With HSE, we obtain for tetragonal Cl2Cs2F4Rh in I4/mmm, no. 139 a lattice parameter a of 7.079 angstrom, a lattice parameter c of 8.992 angstrom, a ρ of 3.800 g/cm3, a ⟨dNN⟩ of 2.331 angstrom and a min. internuclear distance of 1.898 angstrom.

With r²SCAN, we obtain for Hf on the Nb site in cubic Nb3Sn (1 in every 24 substituted) a lattice parameter a of 5.315 angstrom, an average distance from the dopant site to its 14 nearest neighbors of 3.110 angstrom and a ΔV/V (per-atom volumes) of 0.612 %.

With r²SCAN, we obtain for Pd on the Au site (next to 6 Au and 6 Cu) in trigonal Au7Cu2 in P-31m, no. 162 (1 in every 21 substituted) a lattice parameter a of 4.960 angstrom, a lattice parameter c of 6.876 angstrom, an average distance from the dopant site to its 12 nearest neighbors of 2.788 angstrom and a ΔV/V (per-atom volumes) of -0.659 %.

With r²SCAN, we obtain for Sn substituting for As (site 2 of 2) in Ga2AsSb in P1 (1 in 8) a lattice parameter a of 4.197 angstrom, a b of 7.256 angstrom, a lattice parameter c of 7.252 angstrom, an average distance from the dopant site to its 4 nearest neighbors of 2.597 angstrom and a ΔV/V (per-atom volumes) of 1.485 %.

Calculations on O on the F site (4-fold site) in tetragonal CsF5Pb2 in I4/mmm, no. 139 (1 in every 20 substituted) with r²SCAN yield a lattice parameter a of 4.697 angstrom, a lattice parameter c of 14.00 angstrom, an average distance from the dopant site to its 2 nearest neighbors of 2.212 angstrom and a ΔV/V (per-atom volumes) of -0.286 %.

With r²SCAN, we obtain for tetragonal Al5Ir4Ti in P4/mmm, no. 123 a lattice parameter a of 2.950 angstrom, a lattice parameter c of 16.07 angstrom, a ρ of 11.30 g/cm3, a ⟨dNN⟩ of 2.606 angstrom and a min. internuclear distance of 2.576 angstrom.

As measured, Na2MgC2O6 (R-3) has a = 4.942, c = 16.406 Å (single crystal, single-crystal X-ray diffraction). Calculations on Na2MgC2O6 in R-3 with r²SCAN yield a lattice parameter a of 4.924 angstrom and a lattice parameter c of 16.17 angstrom.

With r²SCAN, we obtain for tetragonal BaLi2SiTe4 in I-42m, no. 121 a lattice parameter a of 7.564 angstrom and a lattice parameter c of 8.921 angstrom.